First-principles data

Ba₂ZrRuO₆ (space group No. 225), P = 1.5 GPa
functional: GGA-PBEsol
calculated band gap: 0.0 eV

ScPb2TaO6 (space group Pmm2), -2% uniaxial strain along [001]
functional: HSEsol
calculated band gap: 3.6 eV

HfSiC₂ (space group No. 186)
functional: HSE
calculated band gap: 1.8 eV

Si7C (space group C2/m), +0.75% biaxial strain in the (001) plane
functional: GFN1-xTB (tight binding)
calculated band gap: 0.0 eV

clinocervantite (antimony tetroxide), -3% uniaxial strain parallel to [100]
functional: GGA-PBEsol
calculated band gap: 2.3 eV
lab value: unstrained SbO2 (phase not stated): optical gap = 2.95 eV (UV spectroscopy)

Hf2SeSCl4 (space group P4/mmm)
functional: GLLB-SC
calculated band gap: 2.3 eV

InGa₃Al₂N₆ (space group No. 156)
functional: GGA-PBEsol
calculated band gap: 0.9 eV

Li₂MgI₄ (space group No. 111)
functional: HSE
calculated band gap: 4.7 eV

MnSe₂O₆ (space group No. 14), +3% axial strain along [001] at fixed cross-section
functional: r2SCANh
calculated band gap: 2.6 eV

Ga₃Al₂As₂Sb₃ (space group No. 44), +1.8% shear deformation between [001] and [010]
functional: HSE06@PBE
calculated band gap: 1.0 eV

c-sodium thioantimonate, +2.25% shear deformation between [001] and [110]
functional: GW (G₀W₀@PBE)
calculated band gap: 3.4 eV

Mg4ZnO5 (space group I4/mmm)
functional: PBE+D2
calculated band gap: 2.6 eV

WMo3 (space group P-1)
functional: GGA-PBE
calculated band gap: 0.0 eV

tin dioxide (SnO₂) (space group No. 152)
functional: HSE
calculated band gap: 3.3 eV
lab value: SnO2 (phase not stated): band gap = 3.5 eV (before swift heavy ion irradiation)

hexagonal delafossite copper scandium oxide
functional: HSEsol
calculated band gap: 3.7 eV
lab value: CuScO2 (phase not stated): optical gap = 3.3 eV

CoNi₄Cu₅ (space group No. 187), (0001) plane strained biaxially by -2.25%, remaining dimensions unchanged
functional: r²SCAN
remark: doubtful
calculated band gap: 0.0 eV

SnSi2C3 (space group I-4m2), -2.4% biaxial strain in the (001) plane
functional: HSE06@PBE
calculated band gap: 1.7 eV

ZrCuSi₂ (space group No. 129), -3% equibiaxial strain in (001)
functional: GGA-PBEsol
calculated band gap: 0.0 eV

LiAgV₂O₄ (space group No. 10)
functional: GGA-PBE
calculated band gap: 0.0 eV

MgCdMnO₃ (space group No. 156), with the lattice vectors of MgCdZnO₃
functional: PW91
calculated band gap: 0.0 eV

S (space group P3221)
functional: GW (G₀W₀@PBEsol)
calculated band gap: 4.5 eV
lab value: S (Fddd): band gap = 2.5 eV

GeSi₂O₆ (space group No. 21), P = 6 GPa
functional: PBE+D3(BJ)
calculated band gap: 4.7 eV

W3MoTe8 (space group Pmm2)
functional: HSE06@PBE
calculated band gap: 1.2 eV

LaAsTe (space group Pnma), +3.6% biaxial strain in the (001) plane
functional: PBE+D3(BJ)
calculated band gap: 0.0 eV

Nb₂Mo₂CN₃ (space group No. 10), +2% uniaxial strain parallel to [010]
functional: GGA-PBE
calculated band gap: 0.0 eV

ordered Mg₀.₂Zn₀.₈O (space group No. 186)
functional: HSE06@PBE
calculated band gap: 2.9 eV
lab value: Mg0.2Zn0.8O (wurtzite, P63mc): band gap = 3.58 eV (film, 300 K, UV-Vis transmittance and reflectance)

Mn₂AsPS₆, freestanding sheet
functional: SCAN
remark: doubtful: the gap is so narrow that the bands may be crossed or inverted
calculated band gap: 0.1 eV

CsAu3AsCl (space group P3m1), on the lattice of CsAu3PCl
functional: HSE06@PBE
calculated band gap: 1.0 eV

rock-salt magnesium oxide, (001) plane strained biaxially by -2.4%, remaining dimensions unchanged
functional: HSE06@PBE
calculated band gap: 6.7 eV
lab value: unstrained MgO (NaCl type, Fm-3m): band gap = 8.0 eV

TaNbCN (space group No. 160)
functional: GGA-PBE
calculated band gap: 0.0 eV

ordered Ge₁.₅Si₁.₅N₄ (space group No. 6), +1% axial strain along [001] at fixed cross-section
functional: PBEsol+D3(BJ)
calculated band gap: 3.0 eV

YScInN₃ (space group No. 156)
functional: GGA-PBEsol
calculated band gap: 1.1 eV